DFT results

1. CaMn2O5 (space group Pmmn), +1% uniaxial strain along [001]: DFT-HSE06 computed band gap 1.64 eV
2. La4InGaN2 (space group P-6m2): MACE-MPA-0 (machine-learned potential) formation energy -0.87 eV/atom
3. SrPdNiAl5 (space group Imm2): r2SCAN+rVV10 formation energy -0.57 eV/atom
4. antimony trioxide (space group Pccn), -2.25% uniaxial strain along [001], other dimensions held: DFT-PBEsol (remark: without LO-TO splitting) highest zone-center phonon frequency 655 cm-1; vs measured: unstrained Sb2O3 (Pccn): highest zone-centre phonon = 683 cm⁻¹ (by Raman scattering)
5. MgZnAg4Si2S8 (space group Amm2): DFT-PBEsol computed band gap 1.21 eV
6. YbNiIn5 (space group P4/mmm): MACE-MPA-0 (machine-learned potential) elastic constant C44 24.17 GPa, Poisson's ratio (Hill average) 0.284, longitudinal speed of sound in a polycrystal 3.292 km/s, transverse speed of sound in a polycrystal 1.808 km/s, elastic Debye temperature 210.1 K
7. Cd2Zn3SeSTe3 (space group Cm), Cm order with 56% unlike pairs: DFT-r2SCAN volume 28.0 Å³/atom
8. BaHfAsPO8 (space group Cm), +0.8% biaxial strain in the (100) plane: DFT-PBEsol (remark: doubtful) mean electron effective mass 1.55 m_e
9. VMnFeGa (space group F-43m): DFT-r2SCAN (remark: doubtful; without LO-TO splitting) highest zone-center phonon frequency 251 cm-1
10. LaYSi2O7 (space group C2/c), C2 order with 33% unlike pairs: MGGAC (remark: doubtful) hole mass (harmonic mean over directions) 2.192 m_e
11. Mn3PdNi4 (space group Pmm2): DFT-HSE06 (remark: not the ground state; doubtful: it includes the strain energy of another functional's geometry) formation energy 0.03 eV/atom
12. NbW5Mo6 (space group Immm): DFT-r2SCAN density of states within about 0.4 eV of the Fermi level 0.455 states/eV per atom
13. Pt4Cu3Sn (space group I4/mmm): r2SCAN+rVV10 formation energy -0.31 eV/atom
14. La2Ni2SnSiAs2 (space group P4mm): DFT-r2SCAN volume 21.7 Å³/atom
15. BaSrLaRuO6 (space group F-43m): DFT-HSE06 (remark: not the ground state) volume 15.4 Å³/atom
16. KHBr2 (space group R-3m): AM05 (remark: without LO-TO splitting) highest zone-center phonon frequency 973 cm-1
17. Cu2ZnSnSe2Te2 (space group P1): DFT-PBEsol volume 25.3 Å³/atom
18. Rh5PtNi4 (space group P3m1): DFT-PBEsol volume 12.7 Å³/atom
19. Hf2Pt2Se5Te3 (space group Pm): vdW-DF3-opt1 (remark: doubtful: it includes the strain energy of another functional's geometry) formation energy -0.69 eV/atom
20. VIr4Pd3 (space group I4/mmm): DFT-PBEsol (remark: without LO-TO splitting) highest zone-center phonon frequency 251 cm-1
21. CuBS2 (space group P2_1), -0.75% uniaxial strain along [001]: DFT-PBEsol mean electron effective mass 0.71 m_e
22. AsOF (space group P2_1/c): HSE06+D3(BJ) computed smallest direct gap 5.356 eV, energy relative to the P21 structure -14.64 meV/atom
23. Cs2PbHgCl6 (space group I4/mmm): DFT-PBEsol volume 32.1 Å³/atom
24. Ta4CoW5 (space group P4/mmm), on the lattice of Ta4NbW5: r2SCAN+rVV10 net magnetic moment 0.21 μB/atom
25. ZrTiTe4 (space group P2/m), +2% uniaxial strain along [001]: HSE06+D3(BJ) computed band gap 0.00 eV
26. HfPt2Se5Te (space group P3m1): r2SCAN+rVV10 volume 23.4 Å³/atom
27. ZrCoSi (space group Pnma), +1.5% biaxial strain in the (100) plane: PET-OMAD-S (machine-learned potential) energy relative to the unstrained cell 5.957 meV/atom, mean in-plane stress, positive in tension 4.308 GPa
28. Cs2MoBr5I (space group I4mm): DFT-r2SCAN formation energy -1.45 eV/atom
29. Mg2Zr2CoPdIn2 (space group P-4m2): SevenNet-l3i5 (machine-learned potential) (remark: doubtful: it relaxed to a cell whose proportions differ from the given one's by over 8%) lowest optical phonon at the zone centre (negative if imaginary) -31.48 cm⁻¹
30. PdFe5B2 (space group Immm): DFT-HSE06 (remark: doubtful: it relaxed to a cell whose proportions differ from the given one's by over 8%) net magnetic moment 1.79 μB/atom
31. VTaCTe2 (space group P3m1): r2SCAN+rVV10 volume 18.6 Å³/atom
32. Ag2Se3 (space group R-3m): r2SCAN+D3(BJ)-ATM+SOC volume 20.5 Å³/atom